Simulation summary

Crystal; Space group; Case; Theory; Remark; Result; measured
ScSi₂NbO₈; I-4m2, #119; -; PBE; -; "lattice constant a 6.542 Å; length of lattice vector c 5.949 Å; calculated density 4.200 g/cm^3; mean nearest-neighbour distance 1.711 Å"; -
CdMgZn₂Se₂Te₂; Cmm2, #35; -; revPBE+D3(BJ); -; calculated direct band gap 1.051 eV; -
SnGeSi₂O₈; Pm, #6; -; SevenNet-l3i5 (machine-learned potential); -; B_0 234 GPa; -
CoFePt₃Ni₃; P-4m2, #115; -; PBE; -; formation energy per atom -0.12 eV per atom; -
KSnF3; Pm-3m; -; PBE; -; formation energy per atom -2.39 eV per atom; -
PbCdF₄; P4/mmm, #123; -; LDA; "doubtful; without LO-TO splitting"; highest optical phonon frequency at Γ 380 cm⁻¹; -
Li₂TaNbO₆; P4/mmm, #123; -; mBJ; doubtful; average electron effective mass 0.52 m_0; -
YScGaN₃; P3m1, #156; -3% biaxial strain in the (0001) plane; PET-OMAD-S (machine-learned potential); -; "E_strain 29.80 meV/atom; average in-plane normal stress (+ tensile, − compressive) -14.64 GPa"; -
Co₂Ni₃CuAl₆; Cm, #8; -4.5% uniaxial strain along [001], other dimensions held; PBE; doubtful; E_strain 25.41 meV/atom; -
NiAs-type BiRh; P6₃/mmc, #194; -; PBE; -; volume per atom 21.6 Å³ per atom; volume = 20.55 Å³/atom (diffraction)
Ta₂NbVO₁₀; Pm, #6; -0.8% biaxial strain in the (001) plane; PET-OMat-S (machine-learned potential); -; "E_strain 1.231 meV/atom; average in-plane normal stress (+ tensile, − compressive) -1.802 GPa"; -
Cd₃Mg₃S₅Se; Cm, #8; -; PET-OMat-S (machine-learned potential); -; volume per atom 25.2 Å³ per atom; -
Mg₄ZnO₅; I4/mmm, #139; -; PBE; without LO-TO splitting; highest optical phonon frequency at Γ 617 cm⁻¹; -
La₂Pt₃Pd₃; P-4m2, #115; -2% biaxial strain in the (100) plane; PW91; -; calculated energy gap 0.00 eV; -
TiTa₂NbN₄; R3m, #160; at 4 GPa; r2SCAN; -; (V − V_0)/V_0 -1.180 %; -
B2PAs; P-4m2; -; PBEsol; -; "C33 308.8 GPa; C44 165.3 GPa; ν (Hill average) 0.146; theoretical Vickers hardness (H_v, empirical model) 21.71 GPa; longitudinal wave velocity of the polycrystalline aggregate 9.065 km/s; speed of sound (shear waves, polycrystal) 5.838 km/s"; -
TaWMo₂; P2/m, #10; -; r2SCAN; -; "mean density of states in a window of roughly ±0.2 eV centred on E_F 0.381 states/eV per atom; average v_F 7.699 10⁵ m/s"; -
CdCuGe₂O₆; R3, #146; -; PBE; -; formation energy per atom -1.25 eV per atom; -
MgCdSn₂O₄; P4mm, #99; -; r2SCAN; -; average electron effective mass 0.52 m_0; -
W₃NbGe₂Si₆; C2/m, #12; -; SevenNet-l3i5 (machine-learned potential); without LO-TO splitting; highest optical phonon frequency at Γ 422 cm⁻¹; -
AlTaO₄; Cmc2₁, #36; -; PBE; -; "calculated density 6.142 g/cm^3; mean nearest-neighbour distance 1.851 Å; lattice constant a 3.635 Å; unit-cell parameter b 16.12 Å; length of lattice vector c 5.018 Å"; AlTaO4 (alumotantite, Pbcn): density = 7.47 g/cm³
α-CdSO₄; -; -; SevenNet-l3i5 (machine-learned potential); -; "G_VRH 22.05 GPa; isotropic Young's modulus in the Voigt–Reuss–Hill (VRH) scheme 58.04 GPa"; -
IrRhPt6; P-6m2; -3.6% biaxial strain in the (0001) plane; r2SCAN+D3(BJ)+SOC; -; mean density of states in a window of roughly ±0.2 eV centred on E_F 1.282 states/eV per atom; -
Zn₂SSe; Pmn2₁, #31; +1.6% biaxial strain in the (010) plane; r2SCAN; -; volume per atom 21.5 Å³ per atom; -
NiFe; C2/m, #12; +1.5% uniaxial strain along [010]; PBE; -; magnetic moment per atom 1.63 μB/atom; unstrained NiFe (alloy, Fm-3m): saturation moment per atom = 1.64 μB (magnetic induction)
Mg₆Zn₂AlN; P4/mmm, #123; -; PET-OMat-S (machine-learned potential); without LO-TO splitting; highest optical phonon frequency at Γ 668 cm⁻¹; -
YSc2N3; P-3m1; -2% uniaxial strain along [0001]; PET-OMat-S+D3(BJ) (machine-learned potential); -; softest optical mode frequency at q = 0 (negative if unstable) 159.3 cm⁻¹; -
cubic SrTiO₃; -; -2% biaxial strain in the (111) plane; PBEsol; -; calculated energy gap 1.78 eV; unstrained SrTiO3 (perovskite, Pm-3m): band gap = 3.27 eV
Nb3AsP2; Cc; -; PET-OMat-S (machine-learned potential); -; "G_VRH 98.74 GPa; isotropic Young's modulus in the Voigt–Reuss–Hill (VRH) scheme 249.3 GPa; ΔE relative to the C2 configuration 2.471 meV/atom; ν (Hill average) 0.263; longitudinal wave velocity of the polycrystalline aggregate 6.680 km/s; speed of sound (shear waves, polycrystal) 3.790 km/s"; -
α-quartz SiO₂; -; -0.8% biaxial strain in the (0001) plane; LDA; -; "E_strain 0.576 meV/atom; average in-plane normal stress (+ tensile, − compressive) -0.713 GPa"; -
Zn3Mn; Pm-3m; on the lattice of Ni3Mn; r2SCAN; -; magnetic moment per atom 0.62 μB/atom; -
MnBi; P6₃/mmc, #194; at 1.5 GPa; LDA; -; volume per atom 20.0 Å³ per atom; MnBi (P63/mmc) at ambient pressure: volume = 24.50 Å³/atom (diffraction)